crystal, symmetry, system, functional, result, expt.
Gd2MoO6, Ccce, -, DFT (r2SCAN), theoretical least direct gap 2.88 eV, "Gd2MoO6 (C2/c): band gap 3.28 eV (powder, absorption edge from reflection spectrum)"
EuYTiO5, P21/m, -, DFT (PBEsol), "energy to lift an f electron into the empty bands, in the Hubbard-I limit 8.0 eV", -
Rb2BaPa2O7, I4/mmm, -, DFT (r2SCAN), theoretical band gap 3.48 eV, -
Eu3Ge4, Immm, -, DFT (PBE), formation energy -0.65 eV per atom, -
LiCoP2O7, P21, -, r2SCAN+U, theoretical least direct gap 1.60 eV, -
YPdAs, P-62m, -, the RPA on formation and cohesion (on PBEsol's orbitals), cohesive energy by the RPA 4.75 eV per atom, -
KIrPtAs2, I-4m2, spin-restricted, DFT (r2SCAN), density 8.84 g/cm³; cohesive energy 4.34 eV/atom; states at Fermi level 0.53 per eV per atom, -
VBr3, C2/c, -, hybrid DFT (HSE06), volume 36.1 Å³ per atom, -
MgCoH3, Pm-3m, -, DFT (r2SCAN), magnetic moment 0.00 μB per atom, -
Tl2TiO3, Pnma, -, DD-r2SCANH with spin-orbit coupling, theoretical band gap 3.32 eV, -
BaLaMgRuO6, R3, -, DFT (r2SCAN), volume 12.7 Å³ per atom, -
Ag2PbCdS4, Pc, -, r2SCAN+rVV10, shear modulus 11 GPa; Young's modulus 32 GPa, -
Ba3NiRu2O9, P63/mmc, -, DFT (r2SCAN), volume 13.4 Å³ per atom, -
3R-ZrCl2, -, -, r2SCAN+rVV10, density 4.19 g/cm³; energy above competing phases -108 meV/atom; cohesive energy 4.91 eV/atom, -
HgSnF8, Cmmm, -, optB86b-vdW, volume 15.1 Å³ per atom, -
TmZnAsS, R-3m, -, DFT (r2SCAN), formation energy -1.31 eV per atom, -
Y2Se3, Fddd, -, DFT (PBE), shear modulus 25 GPa; Young's modulus 63 GPa, -
TlSnF3, P1, -, r2SCAN+rVV10, formation energy -2.25 eV per atom, -
TiH, Fm-3m, -, DFT (PBE), density 4.04 g/cm³; energy above competing phases 51 meV/atom; cohesive energy 4.10 eV/atom; states at Fermi level 1.00 per eV per atom, -
Co2ZnGa, I4/mmm, -, DFT (r2SCAN), volume 11.7 Å³ per atom, -
Hf2In5, P4/mbm, -, DFT (r2SCAN), formation energy -0.25 eV per atom, -
PmRe4Si2, Cmmm, -, DFT (r2SCAN), density 13.25 g/cm³; energy above competing phases 19 meV/atom; states at Fermi level 0.67 per eV per atom, -
Y2SbAs, R-3m, compare: mixture, PBEsol against the same mixture, energy in PBEsol above the mixture of its competing phases 16 meV per atom, -
Mg2Al2Se5, P21, -, r2SCAN with spin-orbit coupling, Rashba coefficient of the conduction edge in r2SCAN 0.01 eV Å; valley splitting of the valence edge in r2SCAN 0.000 meV, -